First-principles data

51R-SiC [R3m], +2.4% uniaxial strain parallel to [0001]
functional: DFT-PBEsol
volume per atom: 11 A^3/atom
observed: unstrained SiC (51-layer polytype, R3m): volume 10.34 Å³/atom (diffraction)

rhombohedral Ba2IrAl [R3m]
functional: PET-OMat-S (machine-learned potential)
enthalpy of formation: -0.4 eV/atom

trigonal Ca2ZnO3 [P-3m1]
functional: vdW-DF-C09
enthalpy of formation: -2.7 eV/atom

cubic MgHf3C [Pm-3m]
functional: WC
volume per atom: 18 A^3/atom

rhombohedral ordered Ge1.5Si1.5N4 [R3], -1.5% uniaxial strain parallel to [0001]
functional: DFT-PBEsol
CBM effective mass: 0.37 m_e

RuAsTe [P21]
functional: DFT-r2SCAN
remark: doubtful
CBM effective mass: 1.86 m_e

WPt7 [Fm-3m]
functional: LAK
remark: doubtful
density of electronic states g(E) within roughly 0.2 eV on either side of the Fermi level: 1.248 states/eV per atom

trigonal In5GaP3Sb3 [P3m1]
functional: HSE12
calculated Eg: 0.0 eV

trigonal BeHg5Te6 [P3m1]
functional: PET-OMat-S (machine-learned potential)
enthalpy of formation: -0.1 eV/atom

rhombohedral SrZrO3 [R3c], at the lattice parameters of SrTiO3
functional: MS-B86bl
remark: doubtful
calculated minimum vertical band gap: 4.437 eV

tetragonal LaPt2Zn2 [I4/mmm]
functional: DFT-HSE06
density of electronic states g(E) within roughly 0.2 eV on either side of the Fermi level: 0.362 states/eV per atom

monoclinic Co6Ga2Al [C2/m]
functional: MACE-MPA-0 (machine-learned potential)
min. optical phonon freq. at Γ (imag. as negative): -54.92 1/cm

rhombohedral GeBi2Se2Te2 [R-3m]
functional: PET-OMAD-S (machine-learned potential)
remark: doubtful: it relaxed to a cell whose proportions differ from the given one's by over 8%
min. optical phonon freq. at Γ (imag. as negative): 32.26 1/cm

Ag5SbO4Se [P4/nmm], on the lattice of Ag5PO4Se
functional: DFT-r2SCAN
density of electronic states g(E) within roughly 0.4 eV on either side of the Fermi level: 0.074 states/eV per atom

trigonal RbKPb2P2 [P3m1]
functional: DFT-PBEsol
remark: without LO-TO splitting
top zone-centre optical mode: 275 1/cm

trigonal MoSi7C8 [P3m1]
functional: TPSS
density of electronic states g(E) within roughly 0.4 eV on either side of the Fermi level: 0.121 states/eV per atom

cubic MgGa3 [Pm-3m]
functional: PET-OMat-S (machine-learned potential)
volume per atom: 19 A^3/atom

tetragonal Fe7Pd [I4/mmm]
functional: vdW-DF2
volume per atom: 13 A^3/atom

tetragonal FeCo2Ge [P4/mmm]
functional: MACE-MPA-0 (machine-learned potential)
enthalpy of formation: -0.1 eV/atom
observed: FeCo2Ge (Fm-3m): formation enthalpy -46 kJ/mol (give or take 0.022, at 298 K, by direct synthesis calorimetry)

tetragonal Na2MnSiSe4 [P-4]
functional: r2SCANh
net magnetic moment μ: 0.0 μB/atom

tetragonal Pd2CuGa [P4/mmm], -1.6% (001) biaxial strain
functional: MGGAC
density of electronic states g(E) within roughly 0.2 eV on either side of the Fermi level: 0.185 states/eV per atom

Ti2Co4CuRh [P4/mmm], at 5 GPa
functional: DFT-PBEsol
unit cell dimension a: 3.616 angstrom
unit-cell edge length c: 13.97 angstrom
volumetric mass density: 9.056 g/cm3
average nearest-neighbor distance: 2.494 angstrom
shortest bond length from Cu to its first coordination sphere: 2.469 angstrom
longest Cu–neighbour distance in the first coordination sphere: 2.557 angstrom

orthorhombic Bi2SbSe4 [Imma]
functional: PET-OMat-S (machine-learned potential)
min. optical phonon freq. at Γ (imag. as negative): -88.73 1/cm

YLu2Sc3Pd6 [Immm]
functional: PET-OMat-S (machine-learned potential)
volume per atom: 20 A^3/atom